When the (11-20) facet of rhombohedral Mg1 Pd4 Sn2 Y1 (space group R-3m, No. 166) (film thickness 4.6 Å) is calculated with r²SCAN, the mean distance to the nearest neighbour is 2.696 Å, the distance between the film's outermost nuclei is 2.743 Å and the shortest distance between two atoms is 2.647 Å.

We ran r²SCAN+D3(BJ)-ATM+SOC on the (311) facet of L12 Pt<sub>3</sub>Sn (space group Pm-3m, No. 221) (film thickness 7.2 Å) and found that its density of states within about 0.2 eV of the Fermi level is 0.631 states/eV per atom.

We ran HSE on the (100) facet of orthorhombic Hg1 P2 (space group Pna2<sub>1</sub>, No. 33) (film thickness 4.9 Å) and found that its mean distance to the nearest neighbour is 2.276 Å, its distance between the film's outermost nuclei is 2.734 Å and its shortest distance between two atoms is 2.168 Å.

We ran r²SCAN on the (100) facet of orthorhombic Ag3 As1 S4 (space group Pmn2<sub>1</sub>, No. 31) (film thickness 11.6 Å) and found that its surface energy is 0.32 J/m2.

We ran evGW0@PBEsol on tellurium incorporated on the sulfur sublattice (Te<sub>S</sub>) in tetragonal ordered Cd<sub>0.5</sub>Zn<sub>0.5</sub>S<sub>0.5</sub>Se<sub>0.5</sub> (space group P-4m2, No. 115) (site fraction 1/8) and found that its theoretical widest gap near the Fermi level is 1.637 eV and its theoretical gap between filled and empty levels is 1.637 eV. Experiment gives Cd0.5Zn0.5S0.5Se0.5 (wurtzite, P63mc) a band gap of 2.43 eV (film, 300 K, optical transmission).

When FeCo3B4 (space group Cm) is calculated with GGA-PBEsol, the energy of mixing from FeB and CoB in the Cmcm structure is 5.848 meV/atom, the Poisson's ratio (Hill average) is 0.297, the longitudinal speed of sound in a polycrystal is 8.324 km/s, the transverse speed of sound in a polycrystal is 4.476 km/s and the elastic Debye temperature is 757.1 K.

We ran r²SCAN on the (010) facet of orthorhombic Cr1 Fe2 Rh3 (space group Cmmm, No. 65) (film thickness 5.6 Å) (remark: doubtful: it includes the strain energy of another functional's geometry) and found that its surface energy is 2.27 J/m2.

We ran r²SCAN on tetragonal B2 Co1 Fe1 La1 (space group I-4m2, No. 119) and found that its lattice constant a is 3.655 Å, its lattice constant c is 10.03 Å, its density is 6.824 g/cm³, its mean distance to the nearest neighbour is 2.198 Å and its mean distance from Co to its 4 nearest neighbours is 1.972 Å.

When neutral antisite nickel on the palladium sublattice (Ni<sub>Pd</sub>) (next to 4 Ni, 4 Pd and 4 Sn) in orthorhombic Ni3 Pd3 Sn2 (space group Pmmm, No. 47) (32-atom supercell, elemental reference states) is calculated with HSE (remark: doubtful: it includes the strain energy of another functional's geometry), the formation energy is 0.79 eV.

When a neutral vacant gold site (Va<sub>Au</sub>) (site 3 of 7) in orthorhombic Au12 Bi1 In3 (space group Amm2, No. 38) (32-atom supercell) is calculated with r²SCAN, the density of states within about 0.4 eV of the Fermi level is 0.276 states/eV per atom.

We ran r²SCAN+rVV10 on the (001) surface of PbAl2TiO6 (space group C2/c) (8.3 Å film) and found that its theoretical band gap is 2.48 eV.

We ran GGA-PBEsol on C substituting for Al in RuAl2 (space group Fddd) (1 in 32) and found that its substitution energy is 4.41 eV.